First-principles data

Nb2 Ta1 (Cmmm, no. 65) | r²SCAN | volume 18.0 Å³ per atom
ZnGa2 (I4/mmm) | r²SCAN | volume 16.6 Å³ per atom
F6 Rb2 Re1 (P-3m1, no. 164) | r²SCAN | volume 16.5 Å³ per atom
Ba1 Cu1 Ga4 Pt2 (R-3m, no. 166) | r²SCAN | volume 19.2 Å³ per atom
O3 Sn1 Sr1 (P4/mbm, no. 127) | r²SCAN | volume 13.3 Å³ per atom [experiment: O3 Sn1 Sr1 (Pnma): volume = 13.07 Å³/atom (diffraction)]
Mo1 O8 Rb2 (P2_1/c, no. 14) | r²SCAN | volume 16.1 Å³ per atom
Au1 Pd2 Ti1 (Pmmn, no. 59) | r²SCAN | volume 15.5 Å³ per atom
Ba3 C4 N8 Na2 (P2_1/c, no. 14) | r²SCAN | volume 15.5 Å³ per atom
Mn1 Se4 Yb2 (Fd-3m, no. 227) | r²SCAN+rVV10 | volume 26.4 Å³ per atom
Au4 Ba1 Ca2 (Immm, no. 71) | r²SCAN | volume 26.6 Å³ per atom
Br1 Cl4 K5 (C2/m, no. 12) | r²SCAN+rVV10 | volume 31.2 Å³ per atom
Ca3 Si7 Sr2 (P-62m, no. 189) | r²SCAN | volume 23.4 Å³ per atom
Mo1 Ni4 Pt3 (I4/mmm, no. 139) | r²SCAN | volume 12.9 Å³ per atom
Hg3 Li2 Mg1 (P4/mmm, no. 123) | r²SCAN | volume 18.8 Å³ per atom
Ca1 Ga1 Mg14 (Amm2, no. 38) | r²SCAN | volume 23.0 Å³ per atom
Dy1 Rb2 S4 Tb1 (P2/m, no. 10) | r²SCAN+rVV10 | volume 27.0 Å³ per atom
Au5 Pt1 Sr6 (Cmmm, no. 65) | r²SCAN | volume 27.0 Å³ per atom
Ge1 Sb1 Sc4 Te2 (P2/m, no. 10) | r²SCAN | volume 24.5 Å³ per atom
C17H17N3O2 (Pc) | r²SCAN+rVV10 | volume 9.0 Å³ per atom
Al4 Eu1 Ni1 Si2 (P4/mmm, no. 123) | r²SCAN | volume 17.2 Å³ per atom
Co3 In2 V1 (P4/mmm, no. 123) | r²SCAN | volume 14.1 Å³ per atom
Mn2Co4Sn2C (I4/mmm) | r²SCAN | volume 12.6 Å³ per atom
Al1 Ga1 Se2 Te2 Zn1 (P1, no. 1) | r²SCAN+rVV10 | volume 27.0 Å³ per atom
HfBi2 (Pnnm) | r²SCAN+rVV10 | volume 26.4 Å³ per atom
C6H2BrClI2 (P2_1, no. 4) | r²SCAN+rVV10 | volume 18.7 Å³ per atom [experiment: volume = 19.05 Å³/atom (173 K, diffraction)]
Fe2 Ga1 Ta1 (Fm-3m, no. 225) | r²SCAN | volume 13.3 Å³ per atom
Al1 In2 Y6 (P-62m, no. 189) | r²SCAN | volume 29.0 Å³ per atom
Au1 Ca2 Pd4 Sb3 (P-4m2, no. 115) | r²SCAN | volume 21.8 Å³ per atom
Pd6 Sb2 Si1 (P-62m, no. 189) | r²SCAN | volume 16.5 Å³ per atom
Al5 Pd1 Y3 (P-62m, no. 189) | r²SCAN | volume 20.6 Å³ per atom
Cr3Ir2N (P4132) | r²SCAN | volume 12.4 Å³ per atom
Au2 Mg1 Y2 (P4/mbm, no. 127) | r²SCAN | volume 23.6 Å³ per atom